Cr2Ir2Co2GaSi (space group No. 115); DFT-PBEsol; K0 247 GPa
Pb7SnSe8 (space group No. 225), -1% biaxial strain parallel to (001); DFT-HSE06; volume per atom 29 Å³ per atom
Ga2Si2Se7 (space group No. 12); SevenNet-0 (machine-learned potential) (remark: without LO-TO splitting); highest phonon wavenumber at q = 0 (without LO–TO splitting) 374 cm-1
CoRhBr6 (space group No. 148); LDA+U; magnetic moment per atom 0.4 Bohr magnetons per atom
NbRu4Ge3 (space group I4/mmm); DFT-r2SCAN; density 10.42 g/cm³; mean nearest-neighbour (NN) spacing 2.636 Å; a-axis lattice constant 4.296 Å; c 12.35 Å; average of the 8 shortest interatomic distances from the Nb site 2.662 Å
Ti2RuNi2Pt5 (space group No. 123); N12 (remark: doubtful: it includes the strain energy of another functional's geometry); heat of formation -0.4 eV/atom
C15Bi2O15W3 (space group No. 2), under 2 GPa; DD-PBE0+SOC; theoretical energy gap 2.7 eV
Hf2Zr2TiO10 (space group No. 160); DFT-r2SCAN; heat of formation -3.6 eV/atom
Sc2In2GaN5 (space group No. 166); PBEsol0; K0 224 GPa
SnSi4Ge4C (space group Cm), +2.25% biaxial strain in the (100) plane; GFN1-xTB (tight binding); E(ε) − E(0) 9.551 meV atom⁻¹; mean in-plane stress σ∥ (positive = tensile) 3.239 GPa
SrMg5Se6 (space group No. 12); PET-OMat-S (machine-learned potential); heat of formation -1.3 eV/atom
CaAg2GeS3Se (space group No. 4), using the SrAg2GeS3Se cell parameters; DFT-r2SCAN; theoretical energy gap 0.8 eV
MgCd2Sn2Se5 (space group No. 166), R-3m ordered phase, 40% dissimilar pairs; PET-OMAD-S (machine-learned potential); total energy with respect to the R3m configuration with 20% unlike-atom pairs -0.352 meV atom⁻¹
cubic double perovskite ScPb2TaO6, under 6 GPa; MVS; conduction-band effective mass 0.27 m0
Ba2IrCuAl4 (space group Amm2), -2.4% biaxial strain in the (100) plane; DFT-PBEsol; density of states within about 0.2 eV of the Fermi energy 0.529 states/eV per atom; E(ε) − E(0) 8.287 meV atom⁻¹; mean in-plane stress σ∥ (positive = tensile) -2.475 GPa
Ag2In4BiSbS4 (space group C222); DFT-PBEsol; Voigt–Reuss–Hill shear modulus 14.35 GPa; modulus of elasticity (Hill average) 39.40 GPa; ν (Hill average) 0.373; speed of sound (longitudinal, polycrystalline) 3.533 km/s; polycrystalline shear wave velocity 1.590 km/s; Debye temperature from elastic wave velocities 176.5 K
Ni2Pd2Au3In2 (space group No. 2), P-1 ordered phase, 57% dissimilar pairs; SG4 (remark: doubtful: it includes the strain energy of another functional's geometry); ΔE relative to the Cm configuration -3.121 meV atom⁻¹
Ti2Ag (space group No. 139), ε_[100] = +1.5%, uniaxial; MN12-L; density of states within about 0.2 eV of the Fermi energy 0.531 states/eV per atom; Fermi-surface average of vF 3.931 10⁵ m/s
anti-ThCr2Si2-type Gd2BiO2, -1% biaxial strain parallel to (001); DFT-PBEsol; ε⊥ (normal to the (001) plane) 0.699 %
Ba6Mn2N6O (space group No. 148); DFT-PBEsol; density 5.689 g/cm³; mean nearest-neighbour (NN) spacing 2.138 Å; a-axis lattice constant 7.883 Å; c 16.82 Å; average of the 3 shortest interatomic distances from the Mn site 1.678 Å
HfNbRuNi (space group No. 99); DFT-r2SCAN; Fermi-surface average of vF 3.198 10⁵ m/s
MnAl6 (space group No. 63); PET-OMat-S (machine-learned potential); volume per atom 15 Å³ per atom
In12C2P3N (space group No. 1); DFT (LDA); density of states within about 0.4 eV of the Fermi energy 0.283 states/eV per atom
CaSc2Pt3 (space group No. 123); DFT-r2SCAN; a-axis lattice constant 3.322 Å; c 10.29 Å; density 10.46 g/cm³; mean nearest-neighbour (NN) spacing 2.837 Å
CS2 (space group No. 136); rVV10; conduction-band effective mass 1.03 m0
pyrite-type GeN2 (space group No. 205); GW (G₀W₀@r2SCAN); theoretical minimum direct energy gap 4.655 eV; median photon energy hν for optical transitions 10.18 eV
Co6Al5Ga3 (space group No. 6), Pm ordered phase, 75% dissimilar pairs; DFT-HSE06; theoretical energy gap 0.0 eV
Ca3LaRh4Sn8 (space group Cm), at 2 GPa; DFT-r2SCAN; distance from La to its farthest first-shell neighbor 3.537 Å; volume change -2.536 %
CrCoPt2 (space group No. 123), +4.5% biaxial strain parallel to (001); DFT-PBEsol (remark: doubtful); a-axis lattice constant 3.960 Å; c 3.525 Å; density 15.05 g/cm³; mean nearest-neighbour (NN) spacing 2.651 Å; minimum distance from Pt to its nearest neighbors 2.651 Å; distance from Pt to its farthest first-shell neighbor 2.800 Å [experimental value: unstrained CrCoPt2 (P4/mmm): a = 3.819, c = 3.746 Å (diffraction)]
AgBaCoH6 (space group F-43m), on the lattice of NaBaCoH6; DFT-HSE06; mean nearest-neighbour (NN) spacing 1.804 Å; average of the 12 shortest interatomic distances from the Ag site 2.695 Å
Ca2MgAu4Ga3 (space group P-4m2); DFT-r2SCAN; a-axis lattice constant 4.367 Å; c 10.87 Å; density 8.826 g/cm³; mean nearest-neighbour (NN) spacing 2.713 Å
NbW3Se5Te3 (space group P3m1), -1.5% uniaxial strain along [0001]; DFT (LDA); density of states within about 0.4 eV of the Fermi energy 0.263 states/eV per atom